Calculated properties

Calculations on C14H14AgClN4O6 in C2/c with r²SCAN+rVV10 yield a hole eff. mass (3° from c) of 18 mₑ.
Calculations on Pt3Mo in P4/mmm, #123 with r2SCAN yield a mean Mo Bader volume of 12.4 Å3 and a mean Pt Bader volume of 16.1 Å3.
Calculations on Tl2RbBSe3 in P2_1/m, #11 with r²SCAN+rVV10 shifted to the HSE06 gap yield a principal refractive index at 589 nm (axis inclined 41° to c) of 2.66, a n(589 nm) at 47° from the a axis of 3.01 and a RI at 589 nm (along b) of 3.43.
With r²SCAN+rVV10, we obtain for tin diselenide in I-42d, #122 an elastic stiffness constant C11 of 29.4 GPa, an elastic stiffness constant C12 of 6.4 GPa, an elastic stiffness constant C13 of 21.7 GPa, an elastic stiffness constant C33 of 38.4 GPa, an elastic stiffness constant C44 of 20.7 GPa and an elastic stiffness constant C66 of 11.4 GPa.
With r²SCAN+rVV10, we obtain for U2LaRb3Se6 in C2/m, #12 a hole effective mass along the b axis of 2.0 mₑ, an effective mass of holes in the a direction of 2.0 mₑ and an effective hole mass along the ab-plane normal of 47 mₑ.
With r²SCAN+U shifted to the HSE06 gap, we obtain for V3O(PO4)3 in P21/m a calculated blueshift of the absorption onset from the bandgap of 0.07 eV, an E_onset (direct absorption, α = 10/μm) of 2.05 eV, a direct absorption coefficient at 589 nm of 19 per μm and an ideal PCE at 0.5 μm absorber thickness (direct transitions only) of 23.2 %.
With r²SCAN+U+rVV10, we obtain for C6H4CuN2O10 in C2/c, #15 an occupation n_2p per N atom of 1.9, a VBM-referenced center of mass of the occupied N 2p partial DOS of -7.65 eV, an occupation n_1s per H atom of 0.3 and a VBM-referenced center of mass of the occupied H 1s partial DOS of -7.70 eV.
Calculations on C7H12N4O5 in P21 with r²SCAN+rVV10 yield an E above hull of 299 meV/atom, a cohesive energy of 4.48 eV/atom and a mass per unit volume of 1.67 g/cm3.
Calculations on Ru2AlSi in Fm-3m with r2SCAN yield a dNN(Ru–Al) of 2.54 Å and a dNN(Ru–Si) of 2.54 Å.
With r2SCAN, we obtain for GaIr2Ti3 in P4/mmm, #123 a mean net atomic charge of Ti from Bader analysis of 1.38 e, a mean net atomic charge of Ir from Bader analysis of -1.57 e and a mean net atomic charge of Ga from Bader analysis of -0.99 e.
With r2SCAN, we obtain for AgInSe2 in R-3m an electric field gradient Vzz at Ag of 0.27 ×10²¹ V/m², a quadrupole asymmetry parameter for silver of 0.00, an electric field gradient Vzz at In of 0.15 ×10²¹ V/m², a quadrupole asymmetry parameter for indium of 0.00, an In quadrupolar coupling magnitude of 2.75 MHz and a position of the highest-frequency peak in the indium NQR spectrum of 0.458 MHz.
With r2SCAN, we obtain for MnAu2Sn6 in Immm a net spin moment of 0.39 μ_B/atom.
With r2SCAN, we obtain for YMg11Pd in C2/m a dNN(Mg–Pd) of 2.80 Å, a NN Mg–Mg separation of 2.84 Å and a dNN(Y–Mg) of 3.51 Å.
Calculations on Au3Ra4 in C2/m, #12 with r2SCAN yield a L* (CIELAB colour) of 83, an a* of -2, a colour coordinate b* of 2 and a C*ab of 3.
With r²SCAN+rVV10, we obtain for AgTl2ICl4 in P2/m, #10 a formation enthalpy of -0.80 eV/atom.
Calculations on Ga4IrRhY2 in Amm2, #38 with r2SCAN (remark: metallic, and in good metals electrons carry most of the heat) yield a ratio of bulk to shear moduli (K/G) of 3.13, a longitudinal sound velocity of 4.21 km/s, a transverse wave speed cT of 1.99 km/s, an average speed of sound of 2.24 km/s, a TD of 254 K and a minimum lattice thermal conductivity κ_min of 0.66 W m-1 K-1.
With r2SCAN, we obtain for SnNbLa in P4/nmm, #129 an unscreened free-carrier plasma energy ħω_p of 3.07 eV, a minimum principal-axis bare plasma energy ħω_p,min of 1.57 eV, a lowest plasmon energy of 14.13 eV, a solar absorptance of an opaque sample of 49 %, a daylight transmission at 10 nm thickness of 21 % and a spectral extent of optical hyperbolicity of 0.00 eV.
With r²SCAN+U+rVV10, we obtain for MnSrNa2Cl6 in R3, #146 a valence band effective density of states Nv at 300 K of 9.5e+20 cm⁻³, a valence-band separation Ev1 − Ev2 within the VBM spin channel of 0.00 eV and a splitting between the highest spin-up and highest spin-down valence states of 0.81 eV.
With r2SCAN, we obtain for YRb3Sb2O6 in P-3m1, #164 a mean net atomic charge of Rb from Bader analysis of 0.83 e, a mean net atomic charge of Y from Bader analysis of 2.29 e, a mean net atomic charge of Sb from Bader analysis of 1.71 e and a mean net atomic charge of O from Bader analysis of -1.37 e.
With r2SCAN, we obtain for SrCu2(SeO3)2Cl2 in P21 an electron DOS effective mass of 4.1 mₑ, a NC (300 K) of 2.1e+20 cm⁻³, a gap to the next-higher conduction band in the same spin channel of 0.11 eV, an energy offset to the CBM of the other spin channel of 0.11 eV, a hole effective mass of 16 mₑ and a valence band DOS mass of 8.4 mₑ.
Calculations on CuRh5Y2B2 in P4/mbm, #127 with r2SCAN yield a spectral extent of optical hyperbolicity of 0.00 eV and an absorptive part ε2 of the interband dielectric function averaged from 800 to 2500 nm of 28.
With r2SCAN, we obtain for Sr4V2O4(Se2O5)(SeO3)4 in Fdd2 a V/N of 15.0 Å³/atom. Experimentally, it has a volume of 14.90 Å³/atom (296 K, diffraction).
Calculations on AuRh2Sc3 in P4/mmm, #123 with r2SCAN yield an unscreened free-carrier plasma energy ħω_p of 5.22 eV, a minimum principal-axis bare plasma energy ħω_p,min of 4.73 eV, a lowest plasmon energy of 11.29 eV, a negative of the ratio of the real to the imaginary part of the permittivity at 633 nm of 0.64, a solar absorptance of an opaque sample of 40 % and a daylight transmission at 10 nm thickness of 51 %.
With r²SCAN+U, we obtain for Ca2MnTa2O8 in C2/c a dNN(Ta–O) of 1.86 Å, a dNN(Mn–O) of 2.13 Å and a dNN(Ca–O) of 2.21 Å.
With r2SCAN, we obtain for RhCoMgGe in F-43m, #216 a cobalt 3d density of states at the Fermi energy per eV per cobalt atom of 0.28, a rhodium 4d density of states at the Fermi energy per eV per rhodium atom of 0.27, a germanium 4s density of states at the Fermi energy per eV per germanium atom of 0.025 and a germanium 4p density of states at the Fermi energy per eV per germanium atom of 0.20.
With r2SCAN, we obtain for Ga3PdBa2Ge4 in P-4m2, #115 an ε1 at 633 nm of -4.0 and an imaginary permittivity ε″ at 633 nm of 19.
Calculations on GaAu7Sr2 in P-4m2, #115 with r2SCAN yield an intraband plasma frequency of 4.46 eV, a Fermi-surface rms average of vF of 6.82 ×10⁵ m/s, a ρ·λ of 17.8 ×10⁻¹⁶ Ω m², an ωp,min of 4.33 eV, a maximum plasma frequency of 4.71 eV and a figure of merit ρλ along the optimal transport axis of 16.0 ×10⁻¹⁶ Ω m².
With r2SCAN, we obtain for SnBa in I4_1/amd, #141 an intraband plasma frequency of 2.22 eV, a Fermi-surface rms average of vF of 5.90 ×10⁵ m/s, a ρ·λ of 60.6 ×10⁻¹⁶ Ω m², an ωp,min of 0.65 eV, a maximum plasma frequency of 2.68 eV and a figure of merit ρλ along the optimal transport axis of 41.9 ×10⁻¹⁶ Ω m².
Calculations on SnGaLiSe4 in I-4, #82 with r²SCAN+rVV10 yield a dNN(Ga–Se) of 2.41 Å, a dNN(Sn–Se) of 2.54 Å and a dNN(Li–Se) of 2.55 Å.
With r²SCAN+rVV10, we obtain for RbNaCd2Sb2 in P-3m1 a formation enthalpy of -0.45 eV/atom.
With r2SCAN, we obtain for GaCo2Nb2 in P4/mbm, #127 an electric field gradient Vzz at Nb of 9.27 ×10²¹ V/m², a quadrupole asymmetry parameter for niobium of 0.03, a Nb quadrupolar coupling magnitude of 71.7 MHz, a position of the highest-frequency peak in the niobium NQR spectrum of 12.0 MHz, an electric field gradient Vzz at Co of 6.54 ×10²¹ V/m² and a quadrupole asymmetry parameter for cobalt of 0.33.
With r2SCAN, we obtain for TiAlCsO4 in Imm2, #44 an electron effective mass of 26.00 mₑ.